Simulation summary

HSE12s predicts that ZrSnSe4 [P21/m] has a theoretical smallest direct gap of 1.614 eV. DFT (PBEsol) predicts that a (100)-oriented In2AlN3 surface [I-4m2] (5.1 Å film) has a theoretical smallest direct gap of 0.587 eV. hybrid DFT (HSE06) predicts that LiAuP2 [C2/m] has a theoretical smallest direct gap of 2.106 eV. WC gives ordered In0.5Al0.5P [I-42d] a theoretical smallest direct gap of 1.597 eV. In experiments on In0.5Al0.5P (zincblende random alloy, F-43m), the smallest direct gap is 2.6 eV (film, low-temperature optical absorption). hybrid DFT (HSE06) gives CsHgTlCl6 [P312] a theoretical smallest direct gap of 3.396 eV. HISS predicts that a (010)-oriented CeCoC2 surface [Cc] (5.2 Å film) has a theoretical smallest direct gap of 0.757 eV. hybrid DFT (HSE06) predicts that the (010) surface of Y2S2Se [Immm] (10.7 Å film) has a theoretical smallest direct gap of 3.092 eV. r2SCAN+D3(BJ) predicts that HfTeSe4 [C2/m] has a theoretical smallest direct gap of 0.782 eV. HISS+SOC predicts that a (010)-oriented CaLa2HfO6 surface [P21/c] (6.0 Å film) has a theoretical smallest direct gap of 5.068 eV. hybrid DFT (HSE06) predicts that the (001) surface of Bi2Te2Se [P21/m] (11.9 Å film) has a theoretical smallest direct gap of 0.876 eV. As measured, Bi2Te2Se (R-3m) has a band gap of 0.3 eV (n-type). N12-SX predicts that a (001)-oriented SbAlTe3 surface [P-1] (21.5 Å film) has a theoretical smallest direct gap of 0.361 eV. hybrid DFT (HSE06) predicts that a (100)-oriented Cd2OSe surface [Cmc21] (9.3 Å film) has a theoretical smallest direct gap of 1.557 eV.